Bi1 I6 In1 Rb2 in Fm-3m by DFT (LDA) -> heat of formation -1.12 eV per atom
Ir1 La1 in P63/mmc by DFT-HSE06 -> calculated bandgap energy 0.00 eV
Li1 N4 Nb1 Sc2 in Fmm2, neutral scandium-on-lithium antisite, 32-atom host supercell, chemical potentials taken from the elemental phases by r2SCAN+D3(BJ)-ATM -> defect formation energy -2.50 eV
Mg1 Sc4 Zr1 in P4/mmm, (110) slab, 11.3 Å slab by DFT-HSE06 -> work function 2.98 eV
La6 Pd1 Pt2 Ru1 in R3, neutral hydrogen interstitial, 30-atom host supercell, chemical potentials taken from the elemental phases by DFT-HSE06 (remark: doubtful: it includes the strain energy of another functional's geometry) -> defect formation energy -0.54 eV
LiAgSO4 in I-4 by MACE-MPA-0 (machine-learned potential) -> heat of formation -1.54 eV per atom
GaAl4N5 in Imm2 by BEEF-vdW -> cell volume per atom 10.9 Å^3/atom
inverse perovskite Ba3SiO, (001) slab, 14.8 Å slab by SG4 (remark: doubtful: it includes the strain energy of another functional's geometry) -> specific surface energy 0.47 J m-2
Ca1 Mg5 Se6 in C2/m, neutral calcium-on-magnesium antisite (site 2 of 3), 36-atom host supercell, chemical potentials taken from the elemental phases by DFT-HSE06 (remark: doubtful: it includes the strain energy of another functional's geometry) -> defect formation energy -1.47 eV
Ag5 Au7 in C2/m, neutral missing silver atom (next to 4 Ag and 8 Au), 36-atom host supercell, Au-rich regime by DFT-HSE06 (remark: doubtful: it includes the strain energy of another functional's geometry) -> defect formation energy 0.68 eV
Pd1 Sc1 in Cmcm by DFT-r2SCAN -> cell volume per atom 18.6 Å^3/atom; vs experiment: Pd1 Sc1 (Pm-3m): volume = 17.69 Å³/atom (diffraction)
Ag2 Dy1 In1 in Fm-3m, (110) slab, 4.9 Å slab by DFT-PBEsol -> work function 3.40 eV